Simulation summary

ordered Mg0.2Cd0.8O (Cm), at 5 gigapascals
functional: AM05
calculated band-gap energy: 0.23 eV

rutile (TiO2), +1.5% equibiaxial strain in (100)
functional: PET-OMat-S (machine-learned potential)
average volume per atom: 10.8 Å³/atom
lab value: unstrained TiO2 (P42/mnm): volume 10.41 Å³/atom (diffraction)

SnHgSTe (Pmn21)
functional: DFT (LDA)
formation energy from the elements: -0.19 eV per atom

BaLiAs (P-6m2), +2.4% equibiaxial strain in (0001), other strain components zero
functional: DFT-PBE
average nearest-neighbor distance ⟨d_NN⟩: 2.975 angstrom
shortest bond length from Ba to its first coordination sphere: 3.546 angstrom
maximum first-shell bond length around barium: 3.546 angstrom

CrMoSb4 (P2/m)
functional: DFT-PBEsol
average volume per atom: 22.5 Å³/atom

Mo3WSe8 (Imm2)
functional: DFT-PBE
remark: doubtful: it includes the strain energy of another functional's geometry
formation energy from the elements: -0.64 eV per atom

B2 MnNi
functional: WC
average volume per atom: 11.9 Å³/atom
lab value: volume 13.23 Å³/atom (diffraction)

ordered RuGe0.125Si0.875 (Cm)
functional: DFT-r2SCAN
DOS within ~0.4 eV of E_F: 0.618 states/eV per atom